Compound; Symmetry; System; Method; Remark; Average volume per atom [Å³/atom]; expt.
tetragonal SnSi3; P-4m2, no. 115; (001) in-plane biaxial strain of +0.75%; r2SCAN; -; 23.6; -
trigonal GaScN2; P3m1, no. 156; (0001) in-plane biaxial strain of -2%; r2SCAN; -; 12.7; -
rock-salt SrS; Fm-3m; -; revPBE; -; 28.6; volume = 27.27 Å³/atom (diffraction)
tetragonal Ru3Ti; I4/mmm, no. 139; -; PBEsol; -; 13.8; -
antiperovskite InSc3N; -; -; CHGNet 0.3.0 (machine-learned potential); -; 17.9; volume = 17.60 Å³/atom (diffraction)
cubic Rh3Hf; Pm-3m, no. 221; -; PBEsol; -; 14.7; volume = 14.96 Å³/atom (diffraction)
cubic BAs; -; -; GFN1-xTB (tight binding); -; 13.1; volume = 13.63 Å³/atom (diffraction)
HfWSi; P3m1; -; PBE; -; 17.9; -
TiTaAg2; P-6m2; -; r2SCAN; -; 17.2; -
Nowotny–Juza ZnLiP; -; -0.5% uniaxial strain parallel to [001]; PET-MAD-S 1.6 (machine-learned potential); -; 15.5; unstrained ZnLiP (F-43m): volume = 16.08 Å³/atom (diffraction)
B2 AlIr; Pm-3m, no. 221; at p = 8 GPa; AM05; -; 12.9; -
tetragonal Al2InAs3; I-4m2, no. 119; -; GFN1-xTB (tight binding); doubtful: it relaxed to a cell whose proportions differ from the given one's by over 8%; 23.0; -
B2 YZn; Pm-3m; -1% biaxial strain in the (001) plane; AM05; -; 21.6; unstrained YZn (Pm-3m): volume = 22.56 Å³/atom (diffraction)
β-AlLi; -; at p = 20 GPa; PET-MAD-S 1.6 (machine-learned potential); -; 12.0; -
D022-TiGa3; I4/mmm; -0.5% biaxial strain in the (001) plane; PBEsol; -; 15.1; unstrained TiGa3 (I4/mmm): volume = 15.75 Å³/atom (diffraction)
Mg4TeSe3; Cm; -; PBEsol; -; 27.8; -
In2AlN3; Imm2; -; PET-OMat-S (machine-learned potential); -; 14.0; -
D022 Al3Ta; I4/mmm, no. 139; (110) in-plane biaxial strain of -3.6%; PBEsol; -; 14.7; unstrained Al3Ta (I4/mmm): volume = 15.75 Å³/atom (293 K, diffraction)
hexagonal MoAlC2; P-6m2, no. 187; -; PBEsol; -; 11.4; -
tetragonal Sr5Ba3; I4/mmm, no. 139; -; AM05; doubtful: it relaxed to a cell whose proportions differ from the given one's by over 8%; 49.7; -
antifluorite Mg2C; -; -; r²SCAN+rVV10; -; 13.2; -
wurtzite BP; -; at p = 16 GPa; GFN1-xTB (tight binding); -; 11.0; BP (F-43m) at ambient pressure: volume = 11.68 Å³/atom (diffraction)
wurtzite CdS; P63mc, no. 186; (0001) in-plane biaxial strain of +0.5%; PET-OMat-S (machine-learned potential); -; 26.3; unstrained CdS (P63mc): volume = 25.12 Å³/atom (diffraction)
HfSiO4; I41/amd; -; LDA; -; 10.4; volume = 10.73 Å³/atom (diffraction)